Simulation summary

Q: What does HSE03 give for a two-dimensional crystal of BiSbSe₃?
A: The theoretical smallest valence-to-conduction band gap at the same k-point is 1.361 eV.

Task: estimate the GW (G0W0 from PBE) result for AlBNP (No. 156) (+1% biaxial strain in the (0001) plane).
Answer: theoretical smallest valence-to-conduction band gap at the same k-point 2.217 eV

Task: estimate the HSE06@PBE result for InGaSTe (Pm) (+1.6% biaxial strain in the (001) plane).
Answer: theoretical smallest valence-to-conduction band gap at the same k-point 1.480 eV

Q: What does HSE06 give for SrAl2TiO6 (Imm2)?
A: The theoretical smallest valence-to-conduction band gap at the same k-point is 3.703 eV.

Task: estimate the PBE+D3(BJ) result for rutile tin(IV) oxide (No. 136) (+1% biaxial strain in the (001) plane).
Answer: theoretical smallest valence-to-conduction band gap at the same k-point 0.858 eV
In the lab, unstrained SnO2 (tetragonal, P42/mnm) shows a band gap of 3.6 eV.

Q: What does PBEsol give for C₃Si₂Sn (No. 8)?
A: The theoretical smallest valence-to-conduction band gap at the same k-point is 1.244 eV.

Task: estimate the PBE0@PBE result for NbO₅Ta (No. 107).
Answer: theoretical smallest valence-to-conduction band gap at the same k-point 3.833 eV

Task: estimate the SCAN result for monoclinic potassium chlorostannate.
Answer: theoretical smallest valence-to-conduction band gap at the same k-point 3.400 eV

Q: What does LDA give for MgZnO2 (R-3m) (-2% uniaxial strain along [0001])?
A: The theoretical smallest valence-to-conduction band gap at the same k-point is 3.059 eV.
As measured, MgZnO2 (alloy, P63mc) has a band gap of 4.5 eV (film).

Task: estimate the HSE06@PBE result for AlBN2 (P3m1) (-3% biaxial strain in the (0001) plane).
Answer: theoretical smallest valence-to-conduction band gap at the same k-point 5.979 eV

Q: What does r2SCAN give for O₆SnSr₂Ti (No. 123) (at 8 GPa)?
A: The theoretical smallest valence-to-conduction band gap at the same k-point is 3.600 eV.

Q: What does GW (G0W0 from LDA) give for AlInN₂ (No. 156) (on the lattice of GaAlN2)?
A: The theoretical smallest valence-to-conduction band gap at the same k-point is 2.858 eV.
In the lab, Al0.5In0.5N (alloy, wurtzite, P63mc) shows an optical gap of 2.56 eV (film, sputtered on sapphire, degenerate n-type 10^20-10^21 cm-3, Burstein-Moss shifted).